monoclinic Ni3(AsO4)2: calculated and measured properties

Volume
- calculated, r2SCAN+U: 10.84 Å³/atom
- expt.: 10.79 Å³/atom (diffraction)

Density
- calculated, r2SCAN+U: 5.35 g/cm³
- expt.: 5.37 g/cm³ (monoclinic)